Computed values

Formula	Space group	System	Theory	Remark	Result	measured
NbCo3Al2	No. 123	at 20 GPa	HSEsol	-	lowest optical phonon at the zone centre (negative if imaginary) 160.3 cm⁻¹	-
Mg3RhGa2	No. 71	+1% uniaxial strain along [100]	DFT-HSE06	doubtful: it relaxed to a cell whose proportions differ from the given one's by over 8%; without LO-TO splitting	highest zone-center phonon frequency 289 cm⁻¹	-
Cu2SnTe3	No. 44	-0.8% biaxial strain in the (001) plane	DFT-HSE06	doubtful	theoretical band gap 0.29 eV	-
SrMgO2	No. 129	-	r2SCAN+rVV10	-	formation energy -2.93 eV per atom	-
K2Mg3SnP4	C222	-	DFT-r2SCAN	doubtful	hole mass (harmonic mean over directions) 0.713 m_e	-
Zr2TaC2	No. 15	-	OFR2	-	volume 14.6 Å³ per atom	-
ZrSn3S8	No. 166	-	PET-MAD-S 1.6 (machine-learned potential)	-	shear modulus (Hill average) 27.10 GPa; Young's modulus (Hill average) 67.49 GPa; elastic constant C11 87.79 GPa; elastic constant C12 28.42 GPa; elastic constant C13 19.58 GPa; elastic constant C33 87.02 GPa	-
RuGa2	No. 70	+1% biaxial strain in the (100) plane	DFT-r2SCAN	-	theoretical band gap 0.17 eV	unstrained RuGa2 (Fddd): band gap 0.42 eV (thermal gap)
YCo3B2	P6/mmm	at 5 GPa	TM	-	theoretical band gap 0.00 eV	YCo3B2 (P6/mmm) at ambient pressure: band gap 0 eV (a metal, no gap)
fcc Ag	-	-1% uniaxial strain along [110]	DFT (LDA)	-	density of states within about 0.2 eV of the Fermi level 0.255 states/eV per atom; mean Fermi velocity 14.40 10⁵ m/s; Drude plasma energy (mean over directions) 9.408 eV; resistivity times mean free path, ρλ (mean over directions) 8.101 10⁻¹⁶ Ω m²; energy relative to the unstrained cell 0.417 meV/atom; uniaxial stress, positive in tension -1.095 GPa	unstrained Ag (Fm-3m): plasma energy 9 eV (approximate, Drude plasma energy)
LiSeS7	No. 8	-	HSE06+D3(BJ)	-	density of states within about 0.2 eV of the Fermi level 0.214 states/eV per atom	-
KInS	P21/m	-	DFT (LDA)	doubtful: it relaxed to a cell whose proportions differ from the given one's by over 8%	formation energy -0.82 eV per atom	-
monoclinic ZrO2	-	at 5 GPa	DFT-PBEsol	without LO-TO splitting	highest zone-center phonon frequency 743 cm⁻¹	ZrO2 (monoclinic, P21/c) at ambient pressure: highest zone-centre phonon 753 cm⁻¹ (powder, Raman spectroscopy)
Ba4As2BrI	No. 166	-	r2SCAN0+SOC	-	theoretical band gap 2.64 eV	-
CsTlCu2Br3Cl	No. 1	-	DFT-PBEsol	-	mean electron effective mass 0.66 electron masses	-
Ni3InSi2	No. 191	-	MACE-MPA-0 (machine-learned potential)	-	formation energy -0.39 eV per atom	-
BaSrCaRuO6	I-4	-	SevenNet-l3i5 (machine-learned potential)	-	formation energy -2.15 eV per atom	-
AgHg2InSe4	I-42m	-3% biaxial strain in the (001) plane	HISS	-	theoretical smallest direct gap 0.742 eV; energy relative to the unstrained cell 8.815 meV/atom; mean in-plane stress, positive in tension -1.667 GPa	-
HfTe3	P21/m	-	DFT (LDA)	-	formation energy -0.62 eV per atom	-
Na3Li5S4	No. 6	-	DFT-PBEsol	-	formation energy -1.19 eV per atom	-
Cs2Sr2PAs	No. 99	-	DFT-HSE06	-	theoretical smallest direct gap 1.919 eV	-
Zn2OCl2	No. 164	-	HSE06+D3	-	theoretical band gap 3.37 eV	-
cubic LaFeO3	-	-	DFT-r2SCAN	-	density of states within about 0.4 eV of the Fermi level 0.312 states/eV per atom; spin polarisation near the Fermi level -38.89 %; highest zone-centre vibration of the computed cell 674.5 cm⁻¹; largest spin moment on one atom 3.562 μB	LaFeO3 (orthorhombic perovskite, Pnma): ordered moment 4.6 μB (for Fe)
zinc blende GaSb	No. 216	at 3 GPa	DFT-PBEsol	-	mean lattice thermal conductivity at 300 K 31.62 W/(m K); mean lattice thermal conductivity at 300 K with a single isotope of each element 32.65 W/(m K)	GaSb (cubic, F-43m) at ambient pressure: thermal conductivity 0.35 W/(cm K) (298 K)
Rb2SrOsO6	No. 225	-	DFT-r2SCAN	without LO-TO splitting	highest zone-center phonon frequency 849 cm⁻¹	-
α-LiAlO2	No. 166	-	TM	doubtful: it includes the strain energy of another functional's geometry	formation energy -2.84 eV per atom	LiAlO2 (P41212): formation enthalpy -1190 kJ/mol (298 K, Kubaschewski's thermochemical tables)
AlPS4	No. 82	-	DFT-PBEsol	-	static dielectric constant 7.9	-
Pt5Cu4	No. 139	-	r2SCAN+rVV10+SOC	-	formation energy -0.10 eV per atom	-
Na2PdH6	No. 225	-	DFT-PBEsol	-	theoretical smallest direct gap 3.543 eV	-
ZrTi4C5	No. 87	on the lattice of TaTi4C5	SCAN	-	density of states within about 0.2 eV of the Fermi level 0.127 states/eV per atom	-
Rb3AgO2	No. 72	-	r2SCAN+D3(BJ)	doubtful	hole mass (harmonic mean over directions) 4.072 m_e	-
GaBNP	No. 26	-2.4% uniaxial strain along [100]	PET-MAD-S 1.6+D3(BJ) (machine-learned potential)	-	energy relative to the unstrained cell 6.250 meV/atom; uniaxial stress, positive in tension -7.229 GPa	-